Simulation summary

Formula; Symmetry; Case; Functional; Volume [Å³/atom]; measured
Ca2Sc2O5; P4/mmm; -; rigid-ion Morse (force field); 13.9; -
MgZnTe2; Pmc21; +1.2% biaxial strain in the (100) plane; OFR2; 30.7; -
PbFCl-type lanthanum sulfofluoride; -; -; PBEsol; 18.4; volume 18.96 Å³/atom (diffraction)
PbSn2Te3; Immm; -; r²SCAN; 33.2; -